When TiTa3B4 (Pmm2) is calculated with PET-OMat-S (machine-learned potential), the volume per atom is 11 Å3/atom.
When orthorhombic Cu5Au (Pmmn) (-0.75% uniaxial strain along [001]) is calculated with PET-OMat-S (machine-learned potential), the volume per atom is 13 Å3/atom.
When tetragonal Zn4NiZr5 (P4/mmm) (+0.8% biaxial strain in the (001) plane) is calculated with DFT-PBEsol, the volume per atom is 17 Å3/atom.
When V5Ru4Ni (P4/mmm) is calculated with DFT-PBEsol, the volume per atom is 13 Å3/atom.
In experiments on unstrained Mo3S4 (R-3), the volume is 18.99 Å³/atom (diffraction). When Mo3S4 (R-3) (-1.5% uniaxial strain along [1-100]) is calculated with DFT-PBEsol, the volume per atom is 19 Å3/atom.
When TiNbSi2As2 (P4mm) is calculated with DFT-PBEsol, the volume per atom is 16 Å3/atom.
We ran DFT-r2SCAN on trigonal InTe2 (P-3m1) (-0.5% biaxial strain in the (10-10) plane) and found that its volume per atom is 30 Å3/atom.
When monoclinic W2Nb2CN2 (C2) (C2 order) is calculated with PET-MAD-S 1.6 (machine-learned potential), the volume per atom is 12 Å3/atom.